Within DFT (PBE), ZrTaN2 [P-6m2] is found to have a unit cell dimension a of 3.063 Å, a lattice parameter c of 5.584 Å, a theoretical density of 10.98 g/cm^3, a mean NN distance of 2.232 Å and a shortest interatomic contact of 2.211 Å.
CsTlIBr2 [#123] was studied in RPBE, where its atomic volume equals 47.4 Å^3/atom.
Within EAM (force field), PtCu5 [#164] is found to have a bulk elastic modulus of 138 GPa.
The point defect v_Ti[0] in Pb3ZrTi2O9 [#35] (30 atoms/cell) was studied in DFT (PBE), where its largest displacement of a host atom equals 1.098 Å.
Experiment gives Ga2AlN3 (alloy, P63mc) a band gap of 4.09 eV (film, photoluminescence peak). Within HSE06+D3(BJ), Ga2AlN3 [#186] is found to have a computed widest band gap in the vicinity of the Fermi level of 3.602 eV and a computed highest occupied to lowest unoccupied eigenvalue gap of 3.602 eV.
Within DFT (PBE), the (001) facet of GeSi3 [#63] (H-terminated 5.9 Å slab) is found to have a computed minimum vertical band gap of 1.520 eV.
Within RPBE, the (11-20) facet of HgCdSe2 [#156] (film 6.6 angstroms in thickness) is found to have an ionization energy of 5.63 eV.
The (010) facet of In2AlPAs2 [#8] (film 4.2 angstroms in thickness) was studied in HSE06@PBE, where its electron affinity (EA) equals 3.33 eV.
Within MS2, a sheet of Ge4SeS3 (remark: doubtful: it includes the strain energy of another functional's geometry) is found to have an enthalpy of mixing from the two-dimensional end members GeSe and GeS of the same structure type of 6.396 meV per atom.
The (10-11) facet of AuInSn [#166] (film 8.0 angstroms in thickness) was studied in PBE+D3 (remark: doubtful: it includes the strain energy of another functional's geometry), where its surface energy per unit area equals 0.77 J m-2.
A freestanding sheet of P-Cu2WS4 (thickness 1 layer) was studied in PBE+D3(BJ), where its mean NN distance equals 2.264 Å, its vertical height h between the lowest and highest atoms equals 2.613 Å and its unit cell dimension a equals 5.391 Å.
Pb substituting for In (site 1 of 2) in InGaP2 [R3m] (1 in 8) was studied in RPBE (remark: doubtful: it includes the strain energy of another functional's geometry), where its energy of substitution equals 1.48 eV.
Within DFT (PBE), InAlNSb [#156] (remark: doubtful) is found to have an average Fermi velocity of 4.044 10⁵ m/s.
The (001) facet of pyrite-type NiAs2 (film 11.6 angstroms in thickness) was studied in DFT (PBE), where its surface energy per unit area equals 0.69 J m-2.
A freestanding sheet of Janus SnSSe (3L) was studied in PBEsol+D3(BJ)+SOC (remark: doubtful), where its electron affinity (EA) equals 5.75 eV.
delta-TaNi3 was studied in DFT (LDA) (remark: doubtful: it includes the strain energy of another functional's geometry), where its ΔHf equals -0.36 eV/atom.
The (11-20) facet of NiAl [#166] (film 4.1 angstroms in thickness) was studied in DFT (PBEsol), where its mean NN distance equals 2.440 Å, its slab thickness between the outermost nuclei equals 2.828 Å and its shortest interatomic contact equals 2.381 Å.
Within PET-OMAD-S (machine-learned potential), a neutral C vacancy in Nb2CN [R-3m] (28-atom cell, from the pure elements) is found to have a defect formation enthalpy ΔHf of 0.75 eV.
Within DFT (PBEsol), the (111) facet of bcc Ta (film 10.4 angstroms in thickness) is found to have a mean NN distance of 2.725 Å, a slab thickness between the outermost nuclei of 8.864 Å and a shortest interatomic contact of 2.611 Å.
The (11-20) facet of ZnAl3C3 [#160] (film 5.1 angstroms in thickness) was studied in DFT (r2SCAN) (remark: doubtful: it includes the strain energy of another functional's geometry), where its surface energy per unit area equals 1.88 J m-2.
Within MS2, a freestanding sheet of TaMoS2Se2 [#8] (thickness 1 layer) (remark: doubtful) is found to have a vacuum work function of 5.82 eV.
The point defect H_i[0] in Hf3ZrO8 [#1] (36-atom simulation cell, with respect to the elemental phases) was studied in DFT (PBE) (remark: doubtful: it includes the strain energy of another functional's geometry), where its defect formation enthalpy ΔHf equals 2.54 eV.
A (100)-oriented film of ZrO2 (approximately 7 Å thick) was studied in HSEsol, where its ionization energy equals 6.96 eV.
Measurements on Co (fcc, Fm-3m) find a work function of 5 eV. Within DFT (PBEsol), the (111) facet of β-Co (film 6.0 angstroms in thickness) is found to have a vacuum work function of 5.16 eV.
Within revPBE, the (110) facet of B1 NaH (film 6.8 angstroms in thickness) is found to have an ionization energy of 4.17 eV.
The (001) facet of Hf2TiN3 [#71] (film 18.7 angstroms in thickness) was studied in DFT (PBEsol), where its surface energy per unit area equals 3.16 J m-2.
Experimentally, ZnS (F-43m) has a band gap of 3.6 eV (β, 0 K). cubic ZnS was studied in DFT (PBEsol), where its computed widest band gap in the vicinity of the Fermi level equals 2.366 eV and its computed highest occupied to lowest unoccupied eigenvalue gap equals 2.366 eV.
SnGeSc4Te8 [#21] was studied in DFT (PBE), where its ΔHf equals -0.83 eV/atom.
The (100) facet of MnP [#62] (film 5.1 angstroms in thickness) was studied in DFT (PBEsol), where its density of states N(E) averaged over approximately EF ± 0.2 eV equals 0.711 states/eV per atom, its spin polarisation of the electronic states near the Fermi level equals -16.68 % and its largest single-site spin moment (m_max) equals 2.184 μ_B.
Ga2NP [R3m] was studied in PBE+D3(BJ) (remark: doubtful: it includes the strain energy of another functional's geometry), where its ΔHf equals -0.18 eV/atom.
Within DFT (PBE), a (10-10) film of PtPb (about 11 Å thick, with Bi for the outermost Pb) (remark: doubtful: the k-mesh, or the interpolation on it, may be too coarse) is found to have a density of states N(E) averaged over approximately EF ± 0.2 eV of 0.513 states/eV per atom.
The (100) facet of Al2Cu [#12] (film 8.0 angstroms in thickness) was studied in DFT (PBEsol), where its density of states N(E) averaged over approximately EF ± 0.2 eV equals 0.395 states/eV per atom.